formula; symmetry; system; lab value; method; remark; result
Ni3CoPt4; C2/m; -; -; PBEsol; -; magnetic moment 0.67 Bohr magnetons per atom
Pb3Au2Zn2P4; P-3m1; -; -; AM05; doubtful: it includes the strain energy of another functional's geometry; formation enthalpy -0.07 eV/atom
Nb2GaSn3; Fdd2; -; -; r²SCAN+rVV10; -; density of states within about 0.4 eV of the Fermi energy 0.489 states/eV per atom
MnZn3Pt12; Im-3m; -; -; r²SCAN; -; "D_calc 18.16 g/cc; average nearest-neighbor distance ⟨dNN⟩ 2.753 angstrom; lattice constant a 7.797 angstrom; mean distance between the zinc site and the 12 closest atoms 2.755 angstrom"
Li2Ti3NbO8; P4332; -; -; PBEsol; -; theoretical Eg 0.00 eV
NaTi2Cl6; P-31m; -; -; PBEsol; doubtful: it relaxed to a cell whose proportions differ from the given one's by over 8%; "G_VRH 12.61 GPa; E_Hill 32.48 GPa; c11 57.53 GPa; c12 21.36 GPa; c13 16.38 GPa; c33 26.27 GPa"
Ca2AuCu4As3; P-4m2; -; -; PET-OMAD-S (machine-learned potential); -; cell volume per atom 17.2 Å³/atom
NbPtAg3Pd; Pm; Pm ordering; -; r²SCAN; -; cell volume per atom 16.5 Å³/atom
Pb3STe2; Immm; +3% (010) biaxial strain; -; GLLB-SC; -; hole effective mass (harmonic mean over directions) 0.169 m₀
Ti5Ga; Cmmm; -; -; vdW-DF3-opt1; -; density of states within about 0.2 eV of the Fermi energy 1.301 states/eV per atom
TlC4O2F2; P-1; -; -; B3PW91; -; theoretical Eg 4.34 eV
RuCoPtPd; Pmmm; -; -; PBEsol+DMFT; -; "largest persistent d-electron local moment in the paramagnet 0.991 μ_B; largest instantaneous d-shell magnetic moment 1.705 μ_B; mass enhancement factor 1.886"
La2Pt5Si2; P4/mmm; -; -; PET-OMat-S (machine-learned potential); -; cell volume per atom 18.9 Å³/atom
Pb4Cd2Te5Se; C2/m; -1% biaxial strain in the (001) plane; -; r²SCAN; -; "largest Pb–ligand distance in the first coordination shell 3.334 angstrom; lattice strain perpendicular to the (001) planes 1.022 %"
GdPd3B; Pm-3m; -; -; HSE06; -; theoretical Eg 0.00 eV
C12H12N2Te2; P-1; under an applied pressure of 3 GPa; -; HISS+SOC; -; theoretical Eg 2.20 eV
HfZrRh4; F-43m; -; -; r²SCAN; -; cell volume per atom 16.3 Å³/atom
H4MnAs3NS6; R3; -; volume 17.63 Å³/atom (93 K, diffraction); r²SCAN; -; cell volume per atom 18.3 Å³/atom
Zr2Ti2Ge3; C2/m; -; -; PBEsol; -; density of states within about 0.2 eV of the Fermi energy 0.629 states/eV per atom
ZrAlNi6; P4/mmm; -; -; PBEsol; -; formation enthalpy -0.45 eV/atom
Rb2KNb3O9; P3m1; at 3 GPa; -; LDA; -; theoretical Eg (direct) 2.232 eV
NbCo3Si2; P4/mmm; -; -; SevenNet-0 (machine-learned potential); -; softest optical mode frequency at q = 0 (negative if unstable) 69.90 1/cm
Pb2Hg3SeTe4; Immm; -; -; SevenNet-0 (machine-learned potential); without LO-TO splitting; highest Γ-point phonon frequency 122 1/cm
Xe; Fmmm; -; Xe (Fm-3m): band gap 9.3 eV (6 K, Wannier fit to the exciton series in reflectivity); HSE06+D3; -; theoretical Eg 7.31 eV